When an ultrathin sheet of GeRhTe3 (space group R-3, rhombohedral) (thickness 1 layer) is calculated with LDA (remark: doubtful: it includes the strain energy of another functional's geometry), the formation energy per atom is -0.20 eV per atom.

When Cl substituting for Te in Cu3NbS2Te2 (space group Cmm2) (1 in 8) is calculated with r2SCAN+D3(BJ), the net spin magnetic moment per cell is 1 μ_B and the highest spin magnetic moment among all atomic sites is 0.538 μ_B.

When CaScSe2 (space group R-3m) is calculated with PBEsol, the electronic density of states near the Fermi level (within about 0.2 eV) is 0.459 states/eV per atom, the average electron speed at the Fermi level is 4.913 10⁵ m/s, the Hill shear modulus is 44.60 GPa, the aggregate Young's modulus Y (VRH) is 110.2 GPa, the elastic stiffness constant C11 is 125.1 GPa and the elastic stiffness constant C12 is 33.74 GPa.

When gallium replacing zinc (site 2 of 3) in MgZnSe2 (space group P1, triclinic) (1/6 substitution) is calculated with LC-ωPBE (remark: doubtful: a missing or small moment may come from starting with too little spin, or none), the computed widest gap in the density of states around E_F is 3.384 eV, the computed E_gap (HOMO-LUMO) is 0.000 eV, the net spin magnetic moment per cell is 0.000 μ_B and the highest spin magnetic moment among all atomic sites is 0.000 μ_B.

We ran mTASK on a sheet of ZrTeSe4 (space group P2/m) (2 layers) and found that its electron affinity is 4.17 eV.

We ran r2SCAN on AlGa3S4Se2 (space group Cm) (remark: doubtful) and found that its electron effective mass is 0.49 m_0.

When the (101) surface plane of Y5PtZn4 (space group P4/mmm, tetragonal) (13.8 Å slab) is calculated with AM05 (remark: doubtful: it includes the strain energy of another functional's geometry), the specific surface energy is 1.51 J m-2.

We ran r2SCAN on NiFe (space group P4/nmm) and found that its total magnetic moment per atom is 1.68 μB/atom. Measurements on Fe0.5Ni0.5 (alloy, Fm-3m) find a saturation moment per atom of 1.65 μB (magnetisation).

When neutral interstitial hydrogen in HfZrO2Se2 (space group Pmm2, orthorhombic) (24-atom supercell) is calculated with PBEsol, the displacement d_max of the most displaced host atom is 0.580 angstrom.

We ran HSE06 on Cs2IBr3 (space group Cm, monoclinic) and found that its B_0 is 7 GPa.

We ran r2SCAN on the (10-10) surface plane of Mg2Si (space group P-62m, hexagonal) (12.2 Å slab) and found that its specific surface energy is 0.92 J m-2.

We ran r2SCAN on the (0001) surface plane of Rh2Cu2Zn3 (space group R-3m, rhombohedral) (12.0 Å slab) and found that its electronic density of states near the Fermi level (within about 0.2 eV) is 0.485 states/eV per atom.

We ran PBEsol on a neutral In vacancy in V6MnIn (space group Pm-3) (32-atom cell, from the pure elements) and found that its ΔE_f is 2.77 eV.

When TiV2C2 (space group Immm, orthorhombic) is calculated with PBEsol, the B_0 is 217 GPa.

We ran SG4 on the (11-20) surface plane of IrB3 (space group P-6m2, hexagonal) (5.8 Å slab) and found that its E_vac − E_F is 5.45 eV.

We ran HSE06 on the (11-20) surface plane of LaHfSbO6 (space group P312, trigonal) (10.8 Å slab) and found that its specific surface energy is 1.29 J m-2.

We ran BEEF-vdW on Au substituting for Ti in corundum-type Ti2O3 (space group R-3c) (3.57% Au) (remark: doubtful: the average over energy may be far from the value at the Fermi level itself, and can even change the other way) and found that its electronic density of states near the Fermi level (within about 0.4 eV) is 0.512 states/eV per atom.

We ran HSE03 on mercury replacing aluminum (next to 6 Ni) in ZrNiCuAl (space group P-3m1, trigonal) (1/8 substitution) and found that its electronic density of states near the Fermi level (within about 0.4 eV) is 0.479 states/eV per atom.

We ran N12-SX on the (100) surface plane of CsAlH2 (space group Cmcm, orthorhombic) (8.9 Å slab) and found that its computed smallest direct gap is 0.539 eV.

When WMo2S6 (space group Cm, monoclinic) is calculated with GFN1-xTB (tight binding) (remark: doubtful: it relaxed to a cell whose proportions differ from the given one's by over 8%), the computed widest gap in the density of states around E_F is 1.201 eV and the computed E_gap (HOMO-LUMO) is 1.201 eV.

When Ca10N4SeS3 (space group P1, triclinic) is calculated with vdW-DF3-opt2 (remark: doubtful), the hole eff. mass (directional harmonic avg.) is 1.626 m_0.

We ran HSEsol on an ultrathin sheet of TaWS3Se (space group Cm, monoclinic) (layer count 3) (remark: doubtful) and found that its E_vac − E_F is 6.14 eV.

We ran PBEsol on a neutral N vacancy (site 1 of 3) in Al4N3P (space group P3m1) (32-atom cell, from the pure elements) and found that its ΔE_f is 5.34 eV.

We ran MS-B86bl on a neutral missing magnesium atom in MgPd4In3 (space group I4/mmm, tetragonal) (32-atom host supercell, chemical potentials taken from the elemental phases) (remark: doubtful: it includes the strain energy of another functional's geometry) and found that its ΔE_f is 2.36 eV.

When neutral interstitial hydrogen in BeO (space group P63/m, hexagonal) (36-atom supercell) is calculated with HSE06, the displacement d_max of the most displaced host atom is 0.012 angstrom.

When Ta2SnO6 (space group C2/m, monoclinic) is calculated with BEEF-vdW, the electron effective mass is 0.99 m_0.

When the (11-20) surface plane of AlB2-type HfB2 (9.4 Å slab) is calculated with PBEsol, the specific surface energy is 4.03 J m-2.

When a neutral zirconium-on-yttrium antisite (site 2 of 3) in Y5ZrSb6 (space group C2/m, monoclinic) (36-atom host supercell, chemical potentials taken from the elemental phases) is calculated with PET-OMat-S (machine-learned potential), the ΔE_f is 1.37 eV.

We ran MGGAC on a neutral missing titanium atom (site 5 of 6) in Ti2CN (space group P3m1, trigonal) (48-atom supercell) and found that its electronic density of states near the Fermi level (within about 0.4 eV) is 0.221 states/eV per atom.

When CdZnSiGeAs4 (space group I-4, tetragonal) is calculated with PET-MAD-S 1.6+D3(BJ) (machine-learned potential), the formation energy per atom is -0.19 eV per atom.

When Co3CuAl3 (space group R3m, rhombohedral) is calculated with SevenNet-0 (machine-learned potential), the Hill shear modulus is 43.21 GPa, the aggregate Young's modulus Y (VRH) is 118.3 GPa, the elastic stiffness constant C11 is 205.2 GPa, the elastic stiffness constant C12 is 123.7 GPa, the elastic stiffness constant C13 is 109.9 GPa and the elastic stiffness constant C33 is 268.3 GPa.

We ran mTASK on Ti3CoS6 (space group R-3, rhombohedral) and found that its electronic density of states near the Fermi level (within about 0.4 eV) is 0.474 states/eV per atom.